Compound	Space group	System	Theory	Mean atomic volume [Å³ per atom]	experiment
LaNi	Cmcm	(001) plane strained biaxially by -1%	CHGNet 0.3.0 (machine-learned potential)	22.9	-
lakargiite (calcium zirconate)	-	uniaxially strained by +1.6% along [010]	WC	12.9	unstrained CaZrO3 (Pnma): volume = 12.87 Å³/atom (diffraction)
CdHg2S2Se	R3m	-	WC	26.5	-
Mg2Pd5Ag3Au2	Cm	at 5 gigapascals	TM	15.3	-
CrTiSiC3	P3m1	-	HSE06	11.5	-
MgRhCo2C	P4/mmm	-	PBEsol	11.3	-
Nb3Si5C8	P3m1	at 6 gigapascals	PBEsol	11.4	-
LuPt2Ni	P4/mmm	-	r2SCAN	15.8	-
FeBi2O6	Pnnm	at 20 GPa	PET-OMat-S (machine-learned potential)	11.8	-
Tl2SnH5F	I4mm	-	optPBE-vdW	17.2	-
Nb3WFe2	P4/mmm	opposite spins on successive (100) layers	PBEsol	14.8	-
IrTi7	Fm-3m	-	PBEsol	16.0	-
ZrTi2Se6	C2/m	(001) plane strained biaxially by +2%	r²SCAN+D3(BJ)	24.3	-
MgZnO2	C2/m	at 16 gigapascals	rigid-ion Morse (force field)	8.6	-
PdAu8	I4/mmm	-	r2SCAN	17.2	-
La3AgN3	P4/mmm	-	MACE-MPA-0 (machine-learned potential)	18.8	-